Simulation summary

Lu2ZnSe4 (Pnma) | r2SCAN | atomic volume: 25.9 Å³/atom
Ti2GeSi3 (Amm2) | r2SCAN | atomic volume: 14.6 Å³/atom
Lu2Mn2B7C (Pmc2_1) | r2SCAN | atomic volume: 9.1 Å³/atom
MnPaU3N8 (I4mm) | r2SCAN | atomic volume: 12.3 Å³/atom
Cs3Mg2ZnSb3 (Pmmn) | HSE06+D3 | atomic volume: 32.5 Å³/atom
BiCuS2 (Pnma) | PBEsol | atomic volume: 21.2 Å³/atom [lab value: volume 21.85 Å³/atom (diffraction)]
pure-silica chabazite (SiO2) (R-3m) | r2SCAN+rVV10 | atomic volume: 21.9 Å³/atom [lab value: SiO2 (P3221): volume 12.54 Å³/atom (diffraction)]
LiAl2PN4 (Pmn2_1) | r2SCAN | atomic volume: 9.9 Å³/atom
GaTaW8Se3S15 (P3m1) | r2SCAN+rVV10 | atomic volume: 20.8 Å³/atom
NaPbLaRh6B7N7Te12 (P3) | r2SCAN+rVV10 | atomic volume: 20.2 Å³/atom
ScHf5N5 (C2/m) | r2SCAN | atomic volume: 12.6 Å³/atom
RbPb26Se26F (Fm-3m) | r2SCAN | atomic volume: 29.4 Å³/atom